First-principles data

- scandium tantalate (ScTaO4) (P21/c, #14): r2SCAN meta-GGA volume per atom 12 Å^3/atom
- TlCu3In6GeSe13 (R3, #146): r2SCAN+rVV10 volume per atom 26 Å^3/atom
- BaNi2Ge (P63/mmc, #194): r2SCAN meta-GGA volume per atom 21 Å^3/atom
- W3BS8 (Pmc21, #26): r2SCAN+rVV10 volume per atom 21 Å^3/atom
- Sr6La2Al4O15 (C2, #5): HSE06 hybrid DFT volume per atom 15 Å^3/atom
- ordered Ga0.25Al0.75As (Pmn21, #31): HSE06 hybrid DFT volume per atom 23 Å^3/atom
- barium diselenide (BaSe2) (C2/c, #15): r2SCAN+rVV10 volume per atom 33 Å^3/atom [expt.: volume = 33.10 Å³/atom (diffraction)]
- LiCaBiN2 (Pmmm, #47): r2SCAN meta-GGA volume per atom 20 Å^3/atom
- lutetium sulfide (Lu2S3) (R-3c, #167): r2SCAN meta-GGA volume per atom 24 Å^3/atom
- barium platinate (BaPtO3) (P63cm, #185): r2SCAN meta-GGA volume per atom 15 Å^3/atom
- beryllium arsenide (Be3As2) (I-42d, #122): r2SCAN+rVV10 volume per atom 15 Å^3/atom
- Cs3AgAl4O8 (P-1, #2): r2SCAN meta-GGA volume per atom 19 Å^3/atom
- Sr2Se7O16 (P1, #1): r2SCAN meta-GGA volume per atom 17 Å^3/atom
- CH2O2F2·HF (P21, #4): r2SCAN+rVV10 volume per atom 9 Å^3/atom
- Li3Zr3TiNi4In3Pb (Cm, #8): HSE06 hybrid DFT volume per atom 16 Å^3/atom
- Tl2HgS4 (P212121, #19): r2SCAN+rVV10 volume per atom 26 Å^3/atom
- GeC3Cl (P-3m1, #164): r2SCAN meta-GGA volume per atom 18 Å^3/atom
- TiTa2S6 (P-31m, #162): r2SCAN+rVV10 volume per atom 19 Å^3/atom
- Nb2Se9 (P-1, #2): r2SCAN+rVV10 volume per atom 26 Å^3/atom
- Ca2Tm5S8 (I4/mmm, #139): r2SCAN meta-GGA volume per atom 22 Å^3/atom
- lanthanum arsenate (LaAsO4) (I41/amd, #141): HSE06 hybrid DFT volume per atom 15 Å^3/atom
- Si2(CN2)N2 (C2, #5): r2SCAN+rVV10 volume per atom 13 Å^3/atom
- TlBa3In2O3 (Pmma, #51): r2SCAN meta-GGA volume per atom 24 Å^3/atom
- Ba5Ti2N6 (P-1, #2): HSE06 hybrid DFT volume per atom 20 Å^3/atom